crystal	symmetry	case	functional	V/N [A^3/atom]	expt.
K7LiS4	P-43m	-	vdW-DF2	32.6	-
VZn3	Pm-3m, no. 221	pressure: 2 GPa	DFT-PBEsol	13.2	VZn3 (Pm-3m) at ambient pressure: volume 14.24 Å³/atom (diffraction)
zinc germanium dinitride (ZnGeN2)	R-3m, no. 166	-	PBE+D3(BJ)	9.7	ZnGeN2 (Pna21): volume 11.40 Å³/atom (diffraction)
sodium antimony hexafluoride (NaSbF6)	Fm-3m, no. 225	-	DFT-r2SCAN	17.7	volume 17.13 Å³/atom (diffraction)